Calculated properties

- RbSrBr2I in P4/mmm, #123: PBE+D3(BJ) ΔEf -2.05 eV atom⁻¹
- Hf3WSi8 in Amm2: PET-OMat-S (machine-learned potential) ΔEf -0.39 eV atom⁻¹
- ordered In0.75Ga0.25P in P-43m, #215: DFT (PBE) ΔEf -0.26 eV atom⁻¹
- KLa2TaO6 in P2_1/c, #14: optB88-vdW (remark: doubtful: it includes the strain energy of another functional's geometry) ΔEf -3.46 eV atom⁻¹
- ordered Sc0.8Al0.1Ga0.1N in R-3m, #166: PET-OMAD-S (machine-learned potential) ΔEf -1.81 eV atom⁻¹
- ordered Mg0.5Zn0.5O in Pm, #6: DFT (PBEsol) ΔEf -2.09 eV atom⁻¹
- InTe in P6_3/mmc, #194: DFT-LDA ΔEf -0.32 eV atom⁻¹; vs experiment: InTe (I4/mcm): formation enthalpy -71.2 kJ/mol (298.15 K, direct synthesis in a calorimetric bomb)
- Pd2Te2SeS in P3m1, P3m1 order with 25% unlike pairs: DFT-LDA ΔEf -0.35 eV atom⁻¹
- In2AlGaAs3Sb in Amm2, Amm2 order with 100% unlike pairs: AM05 (remark: doubtful: it includes the strain energy of another functional's geometry) ΔEf -0.21 eV atom⁻¹
- Ag2NiSn in F-43m, #216: DFT (PBE) (remark: doubtful: it includes the strain energy of another functional's geometry) ΔEf 0.08 eV atom⁻¹
- LaNi4Ga in P-6m2, #187: optB88-vdW (remark: doubtful: it includes the strain energy of another functional's geometry) ΔEf -0.43 eV atom⁻¹
- Ag2CoSnO4 in C2/m, #12, magnetic ordering: ferromagnetic: r2SCAN meta-GGA (remark: doubtful: it includes the strain energy of another functional's geometry) ΔEf -1.12 eV atom⁻¹
- Ta3Mo2CrN6 in C2/m, #12: DFT (PBE) ΔEf -0.70 eV atom⁻¹
- K2VNbO6 in Fm-3m, #225: vdW-DF (remark: doubtful: it includes the strain energy of another functional's geometry) ΔEf -2.56 eV atom⁻¹
- CsCl-type IrGa in Pm-3m: BLYP ΔEf -0.26 eV atom⁻¹; vs experiment: formation enthalpy -86.6 kJ/mol (give or take 0.019, by direct synthesis calorimetry)
- Ta3VO10 in Pm, #6: LAK (remark: doubtful: it includes the strain energy of another functional's geometry) ΔEf -2.98 eV atom⁻¹
- Ga3Al2N2As3 in R3m: PBE+D3(BJ) (remark: doubtful: it includes the strain energy of another functional's geometry) ΔEf -0.20 eV atom⁻¹
- 3R-CuScO2: DFT (PBEsol) ΔEf -2.40 eV atom⁻¹
- TaWO5 in Pmma, #51: DFT (PBE) ΔEf -2.35 eV atom⁻¹
- sperrylite (PtAs2): DFT (PBE) ΔEf -0.52 eV atom⁻¹; vs experiment: formation enthalpy -175.7 kJ/mol (powder, 298 K, torsion effusion decomposition pressures)
- Sm3Fe9Ge9Si in Cm, #8: DFT (PBE) ΔEf -0.15 eV atom⁻¹
- Pd3Fe in Fm-3m, #225: vdW-DF (remark: doubtful: it includes the strain energy of another functional's geometry) ΔEf -0.04 eV atom⁻¹; vs experiment: Pd3Fe (Pm-3m): formation enthalpy -63.99 kJ/mol (high-temperature direct synthesis calorimetry)
- Zr3Co3Ge2Si in P-6, #174: RPBE (remark: doubtful) ΔEf -0.67 eV atom⁻¹
- La2MnSiO6 in P4/mmm, #123: WC (remark: doubtful: it includes the strain energy of another functional's geometry) ΔEf -2.92 eV atom⁻¹